Computed values

r2SCAN run on Hf2CoAl3 (space group No. 194) finished: bulk modulus = 137 GPa
r2SCAN run on Ca2Cu17 (space group No. 166) finished: bulk modulus = 117 GPa
r2SCAN run on ErNiSn4 (space group No. 65) finished: bulk modulus = 74 GPa
r2SCAN+rVV10 run on HfTi2N2 (space group No. 71) finished: bulk modulus = 217 GPa
r2SCAN+rVV10 run on ScSb (space group No. 194) finished: bulk modulus = 73 GPa [observed: ScSb (Fm-3m): bulk modulus = 58 GPa (powder, synchrotron X-ray diffraction under pressure)]
r2SCAN run on Sr3Rh2O7 (space group No. 139) finished: bulk modulus = 150 GPa
r2SCAN run on ilmenite-type NaBiO3 finished: bulk modulus = 68 GPa
r2SCAN run on MgTi3Co4 (space group No. 229) finished: bulk modulus = 143 GPa